DFT results

[DFT (r2SCAN)] Co9P (R32, rhombohedral): ρ = 8.62 g/cm3, energy relative to competing phases = 120 meV atom⁻¹, cohesive energy per atom = 4.61 eV atom⁻¹, Fermi-level density of states = 0.87 per eV per atom
[DFT (r2SCAN)] CaNiF6 (P-31c, trigonal): ρ = 3.37 g/cm3, cohesive energy per atom = 4.18 eV atom⁻¹
[r2SCAN+rVV10] VTcI6 (Cc, monoclinic): volume per atom = 36.0 Å³ per atom
[DFT (r2SCAN)] UCoSi (Pnma): ΔEf = -0.46 eV atom⁻¹
[DFT (r2SCAN)] CeScSi-type GdTiGe: volume per atom = 21.5 Å³ per atom; vs observed: volume 21.33 Å³/atom (diffraction)
[r2SCAN+D4] Si3H8O(OH)2 (P1): calculated band gap = 6.02 eV
[DFT (r2SCAN)] YRhPtSi (Cmcm): transport spin polarisation Pt (negative for minority spin) = 0.0 %
[DFT (r2SCAN)] Rb2NiF6 (P-3m1): calculated band gap = 2.44 eV